DFT results

We ran HSE06 hybrid DFT on the Al3Cu7(110) surface in C2/m (film thickness 10.7 Å) and found that its calculated VBM–CBM gap is 0.00 eV.

We ran r2SCAN meta-GGA on the La2Sr(10-10) surface in P-3m1 (film thickness 16.4 Å) and found that its calculated VBM–CBM gap is 0.00 eV.

When the (10-10) surface of HfOsAs in P-62m (5.6 Å film) is calculated with HSE06 hybrid DFT, the calculated VBM–CBM gap is 0.00 eV. In experiments on bulk HfOsAs (C22 (Fe2P type), P-62m), the band gap is 0 eV (a metal, no gap).

When the (010) surface of Sr3SiCl2 in Immm (13.2 Å film) is calculated with HSE06 hybrid DFT, the calculated VBM–CBM gap is 0.68 eV.

We ran DFT (PBEsol) on a film with its surfaces parallel to the (11-20) planes of SnSc2N (approximately 10 Å thick, indexed in the ordered unit cell, with Lu on the outermost Sc sites) and found that its calculated VBM–CBM gap is 0.00 eV.

We ran optB88-vdW on the PdCoP(100) surface in P4/nmm (film thickness 7.1 Å) and found that its calculated VBM–CBM gap is 0.00 eV.

When a (110) film of Zr4NS (about 8 Å thick ({100} on the underlying tetragonal axes), with Se for the outermost S) is calculated with HSE06 hybrid DFT, the calculated VBM–CBM gap is 0.00 eV.

When AgBa2B2S6 in C2/m is calculated with HSE06 hybrid DFT, the calculated VBM–CBM gap is 0.00 eV.

When RuOsNa2F12 in C2 is calculated with HSE06 hybrid DFT, the calculated VBM–CBM gap is 2.83 eV.

When NbTa11 in Cmmm is calculated with HSE06 hybrid DFT, the calculated VBM–CBM gap is 0.00 eV.

We ran TASK on Cd2SeTe in I-42d and found that its calculated VBM–CBM gap is 1.85 eV.

We ran HSE12s on the Ga4Rh5Ti(110) surface in P4/mmm (film thickness 8.3 Å) and found that its calculated VBM–CBM gap is 0.00 eV.

When CdCu2SiSSe3 in Cm is calculated with HSE06 hybrid DFT, the calculated VBM–CBM gap is 1.75 eV.

When the CrN2(11-20) surface in P-6m2 (film thickness 8.0 Å) is calculated with r²SCAN+rVV10 (remark: doubtful), the calculated VBM–CBM gap is 0.00 eV.

When the NiRuMo(010) surface in P2_1/m (film thickness 10.6 Å) is calculated with BEEF-vdW, the calculated VBM–CBM gap is 0.00 eV.

When Zn2Be2Te3S in Cm is calculated with HSE06 hybrid DFT, the calculated VBM–CBM gap is 1.97 eV.

When the AgAuZr2(100) surface in I4/mmm (film thickness 10.6 Å) is calculated with HISS, the calculated VBM–CBM gap is 0.00 eV.

We ran rVV10 on an ultrathin sheet of Pt4HfS2Se8 in Cm (2L) and found that its calculated VBM–CBM gap is 0.21 eV.

When a film with its surfaces parallel to the (100) planes of Al3V2 (film thickness ~9 Å, {310}-oriented with respect to the parent cubic axes, In in place of the outermost Al) is calculated with HSE06 hybrid DFT, the calculated VBM–CBM gap is 0.00 eV.

When NiSrGe3 in I4mm is calculated with HSE06 hybrid DFT, the calculated VBM–CBM gap is 0.00 eV.

We ran HISS on the (010) surface of Mg4La2PtAg in Amm2 (4.4 Å film) and found that its calculated VBM–CBM gap is 0.00 eV.

We ran DFT-LDA on Ca6SbP5 in P31m (remark: doubtful: the gap is so narrow that the bands may be crossed or inverted) and found that its calculated VBM–CBM gap is 0.06 eV.

We ran r2SCAN meta-GGA on Na3KO2 in Imma and found that its calculated VBM–CBM gap is 1.36 eV.

We ran HSE06 hybrid DFT on a film with its surfaces parallel to the (001) planes of AlCuV (thickness ≈ 8 Å, Ag substituted for the outermost Cu) and found that its calculated VBM–CBM gap is 0.00 eV.

We ran HSE12 on the Rh3V(0001) surface in P6_3/mmc (film thickness 10.7 Å) and found that its calculated VBM–CBM gap is 0.00 eV.

We ran r²SCAN-L on the (110) surface of Ni2VP3 in Pmc21 (9.0 Å film) and found that its calculated VBM–CBM gap is 0.00 eV.

When a film with its surfaces parallel to the (0001) planes of Nb2Ta2Hf (approximately 10 Å thick, indexed in the ordered unit cell, with Ti on the outermost Ta sites) is calculated with rev-vdW-DF2, the calculated VBM–CBM gap is 0.00 eV.

When SrLaAsS in R3m is calculated with GW (G0W0 from PBEsol), the calculated VBM–CBM gap is 1.05 eV.

When GeTe in C2/m is calculated with HSE06+D3(BJ), the calculated VBM–CBM gap is 0.00 eV. In experiments on GeTe (distorted rock salt, R3m), the band gap is 0.6 eV.

We ran HSE06 hybrid DFT on the (11-20) surface of Ti4C2GeSn in P-6m2 (7.8 Å film) and found that its calculated VBM–CBM gap is 0.00 eV.

We ran HSE06 hybrid DFT on Al2LiNaSe4 in I-4 and found that its calculated VBM–CBM gap is 3.92 eV.

We ran HSE06 hybrid DFT on a (110) film of La3AuZn2 (about 8 Å thick, with Ag for the outermost Au) and found that its calculated VBM–CBM gap is 0.00 eV.